DFT results

Q: What does PET-MAD-S 1.6+D3(BJ) (machine-learned potential) give for ordered Ge0.75Si0.25O2 (space group P2/m) (-1% equibiaxial strain in (100))?
A: The cell volume per atom is 8.8 Å³ per atom.

Task: estimate the SevenNet-l3i5+D3(BJ) (machine-learned potential) result for H2 Li2 O1 S1 (space group Pm).
Answer: cell volume per atom 10.5 Å³ per atom

Q: What does rigid-ion Morse (force field) give for ilmenite-type MnSnO3 (space group R-3) (-1.5% biaxial strain in the (0001) plane)?
A: The cell volume per atom is 11.9 Å³ per atom.
In experiments on unstrained MnSnO3 (R-3), the volume is 12.02 Å³/atom (diffraction).

Q: What does PBEsol give for Lu2TaNbO8 (space group Immm) (+1.2% uniaxial strain along [001])?
A: The cell volume per atom is 12.8 Å³ per atom.

Q: What does PBE give for FeCoNi (space group I4mm) (at 4 GPa)?
A: The cell volume per atom is 11.0 Å³ per atom.

Q: What does PBE give for orthorhombic LaTaO4 (-1.2% equibiaxial strain in (001))?
A: The cell volume per atom is 13.9 Å³ per atom.
As measured, unstrained LaTaO4 (Cmc21) has a volume of 13.70 Å³/atom (diffraction).

Q: What does r2SCAN+D3(BJ) give for Sb2 Te3 (space group Immm)?
A: The cell volume per atom is 31.0 Å³ per atom.
When Sb2 Te3 (R-3m) is measured, the volume is 31.24 Å³/atom (diffraction).

Q: What does PBE give for Pb5 S2 Se2 Te1 (space group I-4m2) (external pressure of 1 GPa)?
A: The cell volume per atom is 34.2 Å³ per atom.

Q: What does PBEsol give for Pt1 W3 (space group Cmmm) (external pressure of 4.5 GPa)?
A: The cell volume per atom is 15.3 Å³ per atom.

Task: estimate the PBEsol result for Cr1 P8 Ta1 (space group C2).
Answer: cell volume per atom 15.8 Å³ per atom

Q: What does PBEsol give for La2 O6 Sc1 Y1 (space group P4/mmm)?
A: The cell volume per atom is 14.3 Å³ per atom.

Task: estimate the LDA result for ordered Si0.5Sn0.5 (space group I-4m2).
Answer: cell volume per atom 20.9 Å³ per atom

Q: What does PET-OMat-S (machine-learned potential) give for Ba3 Bi10 Hf3 Mg2 (space group Amm2)?
A: The cell volume per atom is 30.9 Å³ per atom.

Q: What does CHGNet 0.3.0 (machine-learned potential) give for Hf1 N5 Nb4 (space group Immm) (external pressure of 10 GPa)?
A: The cell volume per atom is 10.7 Å³ per atom.

Task: estimate the vdW-DF2 result for TiV2Si2C5 (space group R3m).
Answer: cell volume per atom 12.2 Å³ per atom

Q: What does LDA give for Br2 Cl2 Mg1 Pb1 (space group Cm)?
A: The cell volume per atom is 26.5 Å³ per atom.

Task: estimate the r²SCAN result for Hf1 N4 Nb2 V1 (space group P2/m) (-0.8% equibiaxial strain in (100)).
Answer: cell volume per atom 10.5 Å³ per atom

Task: estimate the PET-OMat-S (machine-learned potential) result for Lu (space group P6_3/mmc).
Answer: cell volume per atom 29.5 Å³ per atom
When Lu (P63/mmc) is measured, the volume is 29.50 Å³/atom (diffraction).

Task: estimate the PBEsol result for NiAs-type NbS.
Answer: cell volume per atom 15.1 Å³ per atom
As measured, NbS (P63/mmc) has a volume of 15.42 Å³/atom (diffraction).

Q: What does MACE-MPA-0 (machine-learned potential) give for Ag1 Al4 Cu1 (space group P4/mmm)?
A: The cell volume per atom is 18.4 Å³ per atom.

Task: estimate the PET-OMat-S (machine-learned potential) result for rhombohedral Al4C3 (-0.8% equibiaxial strain in (0001)).
Answer: cell volume per atom 11.5 Å³ per atom
In experiments on unstrained Al4C3 (R-3m), the volume is 11.42 Å³/atom (diffraction).

Task: estimate the SevenNet-0 (machine-learned potential) result for Ge1 Pd1 Pt3 Si3 (space group Pm) (+1.5% equibiaxial strain in (100)).
Answer: cell volume per atom 15.9 Å³ per atom

Task: estimate the GFN1-xTB (tight binding) result for Nb1 S4 W1 (space group P-6m2).
Answer: cell volume per atom 16.8 Å³ per atom

Q: What does PBEsol give for NiAs-type MoN (space group P63/mmc)?
A: The cell volume per atom is 9.9 Å³ per atom.
Experiment gives MoN (P63mc) a volume of 10.01 Å³/atom (diffraction).

Task: estimate the PBE result for La2 Mo1 N6 W1 (space group Pmm2) (uniaxial [010] strain of +1.2%).
Answer: cell volume per atom 13.8 Å³ per atom

Q: What does PBE give for Ba1 Mn1 Sb1 (space group Pnma)?
A: The cell volume per atom is 28.6 Å³ per atom.

Task: estimate the PET-MAD-S 1.6 (machine-learned potential) result for Sr2CaHf2O7 (space group I4mm).
Answer: cell volume per atom 14.4 Å³ per atom

Q: What does LAK give for C1 Cr1 N1 Ti1 (space group P4/mmm) (remark: not the ground state)?
A: The cell volume per atom is 9.8 Å³ per atom.

Task: estimate the PBEsol result for Bi1 O6 Sr2 Ta1 (space group Amm2).
Answer: cell volume per atom 16.4 Å³ per atom

Q: What does r2SCAN+rVV10 give for As6 H12 O4 Pd1 (space group C2/m) (remark: doubtful: two programs disagree under rev-vdW-DF2)?
A: The cell volume per atom is 13.9 Å³ per atom.

Task: estimate the MACE-MPA-0 (machine-learned potential) result for Al1 Cu2 Ga1 O4 (space group P312).
Answer: cell volume per atom 10.9 Å³ per atom

Q: What does r2SCAN+D3(BJ) give for fcc Ca (space group Fm-3m)?
A: The cell volume per atom is 42.6 Å³ per atom.
Experimentally, it has a volume of 43.34 Å³/atom (diffraction).